Computed values

LaPrAg2O5 [Cm] was studied in mBEEF, where its magnetic moment equals 0.2 μB/atom.
A gallium-for-silicon substitution (GaSi) (5-fold site) in tetragonal Pd<sub>4</sub>Si<sub>3</sub>Sr<sub>2</sub>Zn [P-4m2, #115] (dopant: Ga, 16.7%) was studied in TM, where its density of states within about 0.4 eV of the Fermi level equals 0.516 states/eV per atom.
Within PBEsol, a calcium-for-barium substitution (CaBa) (6-fold site) in rhombohedral barium chromate(V) (Ba<sub>3</sub>Cr<sub>2</sub>O<sub>8</sub>) [R-3m, #166] (1-in-6 replacement) is found to have a spin polarisation near the Fermi level of 98.04 %, a net spin moment of the cell of 4 μB and a largest spin moment on one atom of 0.767 μB.
Within r2SCAN, the (10-10) surface of CoPt2O6 [P-31m] (13.2 Å film) is found to have a magnetic moment of 0.6 μB/atom.
The (10-10) facet of trigonal Bi<sub>2</sub>La<sub>3</sub>Se [P-3m1, #164] (film thickness 11.7 Å) was studied in PBEsol, where its calculated band gap equals 0.0 eV.
A neutral Ag vacancy in AgAuSn [F-43m] (24-atom cell, from the pure elements) was studied in HSE06 (remark: doubtful: it includes the strain energy of another functional's geometry), where its formation energy equals 0.6 eV.
Within PBEsol, a gold-for-silver substitution (AuAg) in rhombohedral Ag<sub>3</sub>K<sub>2</sub>RbSb<sub>2</sub> [R-3m, #166] (1-in-12 replacement) is found to have a substitution energy of -0.3 eV.
The (010) facet of monoclinic Al<sub>3</sub>GaInSb<sub>5</sub> [Cm, #8] (film thickness 4.4 Å) was studied in HSE03, where its calculated band gap equals 1.7 eV.
orthorhombic GaRh<sub>5</sub>Y<sub>6</sub> [Immm, #71] was studied in PBEsol, where its elastic Debye temperature equals 271.7 K.
Within r2SCAN, the (101) facet of tetragonal pentavanadium trisilicide (V<sub>5</sub>Si<sub>3</sub>) [I4/mcm, #140] (film thickness 4.2 Å) is found to have a mean distance to the nearest neighbour of 2.379 Å, a distance between the film's outermost nuclei of 2.677 Å and a shortest distance between two atoms of 2.243 Å.
The (11-20) facet of rhombohedral Ge<sub>4</sub>Pd<sub>3</sub> [R-3m, #166] (film thickness 3.9 Å) was studied in r2SCAN, where its surface energy equals 0.9 J/m2.
Within r2SCAN, rhombohedral Al<sub>3</sub>Cu<sub>3</sub>Pt [R3m, #160] is found to have a density of states within about 0.4 eV of the Fermi level of 0.321 states/eV per atom.
Within PET-OMat-S (machine-learned potential), a nickel-for-iron substitution (NiFe) in tetragonal Fe<sub>2</sub>PdZr<sub>5</sub> [I4/mcm, #140] (1-in-8 replacement) is found to have a substitution energy of -0.5 eV.
Within r²SCAN+SOC, the (110) facet of tetragonal Ir<sub>5</sub>ScTi<sub>4</sub> [P4/mmm, #123] (film thickness 8.3 Å) (remark: doubtful) is found to have a density of states within about 0.2 eV of the Fermi level of 0.645 states/eV per atom.
Within HSE06, a nickel-for-scandium substitution (Ni<sub>Sc</sub>) in scheelite-type scandium vanadate [I4<sub>1</sub>/a, #88] (1-in-10 replacement) (remark: doubtful: the run may have ended in a false, metastable or unconverged electronic or spin state) is found to have a calculated widest gap near the Fermi level of 2.650 eV, a calculated gap between filled and empty levels of 0.608 eV, a net spin moment of the cell of 1 μB and a largest spin moment on one atom of 1.420 μB. As measured, undoped ScVO4 (I41/amd) has an optical gap of 3.49 eV (77 K, lowest band of the luminescence excitation spectrum).
The (100) facet of tetragonal ordered Rb<sub>0.8</sub>K<sub>0.2</sub>F [I4/m, #87] (film thickness 8.8 Å) was studied in HSE06, where its mean distance to the nearest neighbour equals 2.682 Å, its distance between the film's outermost nuclei equals 8.126 Å and its shortest distance between two atoms equals 2.619 Å.
Within PBEsol, orthorhombic titanium trialuminide (TiAl<sub>3</sub>) [Fmmm, #69] is found to have a volume of 16 Å³/atom.
The (110) surface of ZnO [I4/m] (17.4 Å film) was studied in r2SCAN, where its surface energy equals 0.6 J/m2.
Within SOGGA, a neutral hydrogen interstitial (H<sub>i</sub>) in tetragonal Ir<sub>3</sub>La<sub>2</sub>Si<sub>4</sub>Ti [P-4m2, #115] (30-atom supercell) is found to have a density of states within about 0.4 eV of the Fermi level of 0.624 states/eV per atom.
A film, in (001) orientation, of HfO<sub>8</sub>Ti<sub>2</sub>V (≈10-Å-thick layer with the outermost O substituted by Se, indices in the ordered crystal's lattice basis) was studied in PBEsol, where its density of states within about 0.2 eV of the Fermi level equals 0.468 states/eV per atom, its spin polarisation near the Fermi level equals 85.90 % and its largest spin moment on one atom equals 1.278 μB.
Within r2SCAN, Mg2WRh3 [P4/mmm] is found to have a density of states within about 0.4 eV of the Fermi level of 0.577 states/eV per atom.
Within HISS, orange mercury(II) iodide [I4<sub>1</sub>/amd, #141] is found to have an electron effective mass of 0.26 m_e. As measured, HgI2 (phase not stated) has an electron mass of 0.37 m_e (single crystal, in the basal plane, 1.2 K, cyclotron resonance).
BaTiP2O8 [P-3] was studied in r2SCAN, where its density equals 3.856 g/cm³, its mean distance to the nearest neighbour equals 1.679 Å, its lattice constant a equals 4.971 Å, its lattice constant c equals 7.549 Å and its mean distance from P to its 4 nearest neighbours equals 1.532 Å.
Within r2SCAN, Te substituting for In in hexagonal InGaO3 [P63/mmc] (1 in 6) is found to have a lattice constant a of 3.357 Å, a lattice constant c of 12.12 Å, a mean distance from the doped site to its 6 nearest neighbours of 2.202 Å and a change in volume per atom of 2.088 %.
Within LDA, the (100) facet of monoclinic S<sub>5</sub>Sc<sub>5</sub>Se [C2/m, #12] (film thickness 5.5 Å) (remark: doubtful: it includes the strain energy of another functional's geometry) is found to have a surface energy of 1.9 J/m2.
An arsenic-for-bismuth substitution (AsBi) in tetragonal BiCa<sub>2</sub>K<sub>2</sub>Sb [P4mm, #99] (1-in-4 replacement) was studied in r2SCAN, where its lattice constant a equals 5.335 Å, its lattice constant c equals 8.246 Å, its mean distance from the doped site to its 9 nearest neighbours equals 3.566 Å and its change in volume per atom equals -2.080 %.
Within r2SCAN, a neutral carbon vacancy (VC) (site 1 of 2) in monoclinic C<sub>3</sub>Ga<sub>2</sub>Hf<sub>5</sub> [C2/m, #12] (30-atom supercell) is found to have a density of states within about 0.4 eV of the Fermi level of 0.316 states/eV per atom.
A film, in (100) orientation, of Au<sub>2</sub>InNi (film thickness ca. 8 Å, Miller indices {110} in the underlying tetragonal lattice, Sn substitution at the outermost In positions) was studied in WC (remark: doubtful), where its density of states within about 0.2 eV of the Fermi level equals 0.483 states/eV per atom.
The (110) facet of tetragonal Ga<sub>3</sub>Ti<sub>2</sub> [P4/m, #83] (film thickness 8.8 Å) was studied in r²SCAN+SOC, where its density of states within about 0.2 eV of the Fermi level equals 0.785 states/eV per atom.
The (110) facet of tetragonal CoNi<sub>2</sub>Pt [P4mm, #99] (film thickness 3.7 Å) was studied in r2SCAN, where its density of states within about 0.2 eV of the Fermi level equals 1.136 states/eV per atom, its spin polarisation near the Fermi level equals -67.87 % and its largest spin moment on one atom equals 2.148 μB.
tetragonal AuCuInPt [I-4m2, #119] was studied in r2SCAN, where its lattice constant a equals 4.025 Å, its lattice constant c equals 7.927 Å, its density equals 14.75 g/cm³, its mean distance to the nearest neighbour equals 2.824 Å and its shortest distance between two atoms equals 2.824 Å.
Within r2SCAN, a neutral Ta vacancy in Zr2TaGe2 [P4/mbm] (40-atom cell) is found to have a mean outward shift of the defect site's first shell of neighbours of -0.004 Å and a largest shift of a host atom of 0.151 Å.